GGA-PBEsol predicts that AgSn (space group P-3m1, no. 164) has a ρ of 8.783 g cm⁻³, a mean nearest-neighbor separation of 2.902 Å, an a of 3.178 Å, a c lattice constant of 9.798 Å and a mean Sn-site bond distance (CN = 12) of 3.203 Å. GGA-PBEsol predicts that BaSn5 (space group P6/mmm, no. 191) has a ρ of 6.549 g cm⁻³, a mean nearest-neighbor separation of 3.276 Å, an a of 6.418 Å, a c lattice constant of 5.195 Å and a first-shell ⟨d⟩ at the Sn site of 3.197 Å. In experiments on it, a = 5.368, c = 7.097 Å (hexagonal, AlB2-derived variant, 300 K, powder x-ray diffraction with Si internal standard). GGA-PBEsol predicts that rock-salt lanthanum monosulphide (+1% (001) biaxial strain) has a ρ of 5.700 g cm⁻³, a mean nearest-neighbor separation of 2.897 Å, a shortest S–X distance (X in the first shell) of 2.897 Å, a longest S bond length in the first coordination shell of 2.932 Å and a strain perpendicular to the (001) plane of -0.206 %. Experiment gives unstrained LaS (cubic, Fm-3m) a density of 5.75 g/cm³. GGA-PBEsol predicts that Mg2Sb (space group Fm-3m, no. 225) has a ρ of 3.525 g cm⁻³, a mean nearest-neighbor separation of 2.965 Å, an a of 6.848 Å and a mean Sb-site bond distance (CN = 8) of 2.965 Å. GGA-PBEsol gives 3C-gallium monophosphide (+0.75% (001) biaxial strain) a ρ of 4.123 g cm⁻³, a mean nearest-neighbor separation of 2.362 Å, a shortest P–X distance (X in the first shell) of 2.362 Å, a longest P bond length in the first coordination shell of 2.362 Å and a strain perpendicular to the (001) plane of -0.673 %. Experiment gives unstrained GaP (zincblende, F-43m) a density of 4138 kg/m³, or 4.138 g/cm³ (298 K). GGA-PBEsol predicts that β-trilithium antimonide (-1.6% uniaxial strain parallel to [110]) has a ρ of 3.504 g cm⁻³, a mean nearest-neighbor separation of 2.791 Å, a shortest Sb–X distance (X in the first shell) of 2.790 Å, a longest Sb bond length in the first coordination shell of 2.810 Å and an average transverse strain of 0.322 %. In the lab, unstrained Li3Sb (β, Fm-3m) shows a density of 3.29 g/cm³. GGA-PBEsol gives B19 AuCd (space group Pmma) a ρ of 14.09 g cm⁻³, a mean nearest-neighbor separation of 2.891 Å, an a of 4.810 Å, a cell length b of 3.065 Å, a c lattice constant of 4.947 Å and a mean Au-site bond distance (CN = 12) of 2.960 Å. Measurements on it find a = 4.766, b = 3.151, c = 4.859 Å (on the paper's own axes). Measurements on AuCd (trigonal, P31m) find a density of 14.02 g/cm³ (298 K, X-ray density, X-ray diffraction). GGA-PBEsol gives TiAl2 (space group P-3m1, no. 164) a ρ of 3.460 g cm⁻³, a mean nearest-neighbor separation of 2.814 Å, an a of 2.860 Å, a c lattice constant of 6.898 Å and a mean Ti-site bond distance (CN = 6) of 2.814 Å. In experiments on TiAl2 (I41/amd), the density is 3.512 g/cm³ (X-ray density). GGA-PBEsol gives Na4MgZn3As4 (space group I-42m, no. 121) a ρ of 4.117 g cm⁻³, a mean nearest-neighbor separation of 2.728 Å, an a of 5.906 Å, a c lattice constant of 14.15 Å, a mean bond length at the Mg site for 4-fold coordination of 2.627 Å and a mean bond length at the Zn site for 4-fold coordination of 2.586 Å. GGA-PBEsol gives TiNbC2 (space group P4/nmm, no. 129) ((2,2) superlattice) a ρ of 6.511 g cm⁻³, a mean nearest-neighbor separation of 2.141 Å, an a of 3.101 Å, a c lattice constant of 8.742 Å, a mean bond length at the Ti site for 6-fold coordination of 2.180 Å and a mean bond length at the Nb site for 6-fold coordination of 2.201 Å. GGA-PBEsol predicts that KF (space group Fm-3m) (+1% biaxial strain in the (001) plane) has a ρ of 2.538 g cm⁻³, a mean nearest-neighbor separation of 2.644 Å, a shortest K–X distance (X in the first shell) of 2.644 Å, a longest K bond length in the first coordination shell of 2.681 Å and a strain perpendicular to the (001) plane of -0.410 %. As measured, unstrained KF (carobbiite, Fm-3m) has a density of 2.48 g/cm³. GGA-PBEsol predicts that chalcopyrite zinc tin diphosphide (space group I-42d, no. 122) has a ρ of 4.580 g cm⁻³, a mean nearest-neighbor separation of 2.401 Å, an a of 5.624 Å, a c lattice constant of 11.28 Å and a mean P-site bond distance (CN = 4) of 2.440 Å. When it is measured, the density is 4.52 g/cm³ (chalcopyrite, 298 K, X-ray) and a = 5.65, c = 11.3 Å. GGA-PBEsol gives matlockite-type PbFBr a ρ of 7.847 g cm⁻³, a mean nearest-neighbor separation of 2.748 Å, an a of 4.145 Å, a c lattice constant of 7.540 Å and a mean Pb-site bond distance (CN = 4) of 2.539 Å. Measurements on it find a = 4.18, c = 7.59 Å (PbFCl type). GGA-PBEsol gives rock-salt InP (space group Fm-3m) a ρ of 5.957 g cm⁻³, a mean nearest-neighbor separation of 2.729 Å, an a of 5.458 Å and a mean P-site bond distance (CN = 6) of 2.729 Å. Experimentally, InP (cubic -43m, F-43m) has a density of 4.787 g/cm³. GGA-PBEsol predicts that Ti2In (space group I4/mmm, no. 139) has a ρ of 6.444 g cm⁻³, a mean nearest-neighbor separation of 2.853 Å, an a of 2.890 Å, a c lattice constant of 12.99 Å and a mean In-site bond distance (CN = 12) of 2.997 Å. GGA-PBEsol predicts that aluminium(I) iodide (space group P63/mmc, no. 194) has a ρ of 4.010 g cm⁻³, a mean nearest-neighbor separation of 3.212 Å, an a of 4.142 Å, a c lattice constant of 8.576 Å and a mean Al-site bond distance (CN = 6) of 3.212 Å. GGA-PBEsol predicts that AuGa2 (space group Fm-3m, no. 225) has a ρ of 9.915 g cm⁻³, a mean nearest-neighbor separation of 2.635 Å, an a of 6.085 Å and a mean Au-site bond distance (CN = 8) of 2.635 Å. In experiments on AuGa2 (Fm-3m), a = 6.095 Å (cubic). GGA-PBEsol gives rock-salt calcium monotelluride a ρ of 4.456 g cm⁻³, a mean nearest-neighbor separation of 3.150 Å, an a of 6.299 Å and a mean Ca-site bond distance (CN = 6) of 3.150 Å. Experiment gives it a density of 4.33 g/cm³ (B1) and a = 6.35 Å (NaCl type, 298 K). GGA-PBEsol predicts that C40 tantalum disilicide has a ρ of 9.164 g cm⁻³, a mean nearest-neighbor separation of 2.566 Å, an a of 4.766 Å, a c lattice constant of 6.554 Å and a mean Ta-site bond distance (CN = 10) of 2.691 Å. Experiment gives it a density of 9140 kg/m³ (C40) and a = 4.773, c = 6.552 Å (CrSi2 type). GGA-PBEsol predicts that ReC2 (space group P63/mmc, no. 194) has a ρ of 12.23 g cm⁻³, a mean nearest-neighbor separation of 2.116 Å, an a of 3.138 Å, a c lattice constant of 6.698 Å and a mean C-site bond distance (CN = 3) of 2.116 Å. GGA-PBEsol predicts that wolframite indium orthotantalate (space group P2/c, no. 13) has a ρ of 8.222 g cm⁻³, a mean nearest-neighbor separation of 1.967 Å, an a of 4.840 Å, a cell length b of 5.809 Å, a c lattice constant of 5.169 Å and a β angle of the conventional unit cell of 91.27 degrees. As measured, it has a = 4.832 Å (powder XRD, on the paper's own axes). GGA-PBEsol predicts that NaLi3I4 (space group Pm-3m) has a ρ of 4.127 g cm⁻³, a mean nearest-neighbor separation of 3.027 Å, an a of 6.054 Å, a mean bond length at the Na site for 6-fold coordination of 3.027 Å and a mean bond length at the Li site for 6-fold coordination of 3.027 Å. GGA-PBEsol gives TiTaNb2C4 (space group P4/mmm) a ρ of 8.935 g cm⁻³, a mean nearest-neighbor separation of 2.207 Å, an a of 4.413 Å, a c lattice constant of 4.415 Å and a mean Ti-site bond distance (CN = 6) of 2.207 Å. GGA-PBEsol gives tantalum(III) nitride (space group P63mc, no. 186) a ρ of 12.67 g cm⁻³, a mean nearest-neighbor separation of 1.965 Å, an a of 3.121 Å, a c lattice constant of 6.057 Å and a shortest Ta nearest-neighbor distance of 1.965 Å. Experiment gives TaN (hexagonal, P-62m) a density of 14.36 g/cm³ (theoretical (X-ray) density). r²SCAN gives vacancy-ordered double perovskite cesium hexabromoplatinate(IV) a ρ of 4.961 g cm⁻³, a mean nearest-neighbor separation of 2.790 Å, an a of 10.80 Å and a mean Pt-site bond distance (CN = 6) of 2.495 Å. Experiment gives it a = 10.63 Å (K2PtCl6 type, cubic, X-ray powder diffraction). GGA-PBEsol gives body-centered cubic strontium a ρ of 2.853 g cm⁻³, a mean nearest-neighbor separation of 4.047 Å, an a of 4.673 Å and a mean Sr-site bond distance (CN = 8) of 4.047 Å. When it is measured, the density is 2.52 g/cm³ (γ, bcc, high-temperature phase, actual measurement temperature unclear) and a = 4.84 Å (γ, bcc). rev-vdW-DF2 gives boron monophosphide (space group P-6m2, no. 187) a ρ of 2.159 g cm⁻³, a mean nearest-neighbor separation of 1.854 Å, an a of 3.212 Å, a c lattice constant of 7.194 Å and a mean P-site bond distance (CN = 3) of 1.854 Å. When BP (F-43m) is measured, the density is 2.9 g/cm³. GGA-PBEsol gives ZrMoN2 (space group P-6m2) a ρ of 8.351 g cm⁻³, a mean nearest-neighbor separation of 2.177 Å, an a of 2.977 Å, a c lattice constant of 5.573 Å and a mean Zr-site bond distance (CN = 6) of 2.289 Å. GGA-PBEsol gives Zn3NSb (space group Pm-3m, no. 221) a ρ of 7.321 g cm⁻³, a mean nearest-neighbor separation of 2.286 Å, an a of 4.223 Å and a mean Zn-site bond distance (CN = 2) of 2.111 Å. GGA-PBEsol gives TiAu2Al (space group Fm-3m) a ρ of 12.02 g cm⁻³, a mean nearest-neighbor separation of 2.760 Å, an a of 6.374 Å and a mean Au-site bond distance (CN = 8) of 2.760 Å. GGA-PBEsol gives Ga2InN3 (space group P3m1, no. 156) a ρ of 6.465 g cm⁻³, a mean nearest-neighbor separation of 1.969 Å, an a of 3.289 Å, a c lattice constant of 8.125 Å and a mean In-site bond distance (CN = 4) of 2.105 Å. GGA-PBEsol predicts that ScPd2Ga (space group Fm-3m) has a ρ of 8.709 g cm⁻³, a mean nearest-neighbor separation of 2.727 Å, an a of 6.298 Å and a mean Ga-site bond distance (CN = 8) of 2.727 Å. Experimentally, it has a = 6.331 Å (polycrystal, Guinier powder XRD).